{"compound": "Co2Yb", "space_group": "I41/amd", "method": "GGA-PBEsol", "remark": "doubtful", "net magnetization [Bohr magnetons per atom]": 0.91}
{"compound": "AgF6Mn", "space_group": "R-3", "method": "GGA-PBEsol", "net magnetization [Bohr magnetons per atom]": 0.25}
{"compound": "manganese hexafluorotitanate", "space_group": "P-1", "method": "MS1", "net magnetization [Bohr magnetons per atom]": 0.00}
{"compound": "D03 Fe3Ge", "system": "+3% biaxial strain parallel to (110)", "method": "WC", "net magnetization [Bohr magnetons per atom]": 1.46, "lab value": "unstrained Fe3Ge (Fm-3m): saturation moment per atom 1.323 μB (saturation magnetisation)"}
{"compound": "Mg3VO4", "space_group": "P2/c", "system": "-2.4% biaxial strain in the (100) plane", "method": "r²SCAN0", "net magnetization [Bohr magnetons per atom]": 0.00}
{"compound": "Heusler Co2MnGa", "space_group": "Fm-3m", "system": "+4.5% uniaxial strain along [111]", "method": "LDA", "net magnetization [Bohr magnetons per atom]": 1.01, "lab value": "unstrained Co2MnGa (L21 full Heusler, Fm-3m): saturation moment per atom 1 μB (single crystal, SQUID magnetometry)"}
{"compound": "Mn2PtW", "space_group": "P4/mmm", "method": "LDA", "net magnetization [Bohr magnetons per atom]": 0.35}
{"compound": "MnFe2In", "space_group": "Fm-3m", "method": "PBEsol+SOC", "net magnetization [Bohr magnetons per atom]": 0.51}
{"compound": "L12 TiCo3", "space_group": "Pm-3m", "system": "-3.6% biaxial strain in the (111) plane, other dimensions held", "method": "LDA", "net magnetization [Bohr magnetons per atom]": 0.00}
{"compound": "Co4FeNi", "space_group": "P3m1", "method": "LAK", "net magnetization [Bohr magnetons per atom]": 1.80}
{"compound": "cupric oxide", "space_group": "Pca21", "system": "at the lattice parameters of SnO", "method": "PBEsol+SOC", "net magnetization [Bohr magnetons per atom]": 0.30}
{"compound": "Ni2CoIn3", "space_group": "Cmmm", "system": "on the lattice of Ni2AuIn3", "method": "LDA", "net magnetization [Bohr magnetons per atom]": 0.09}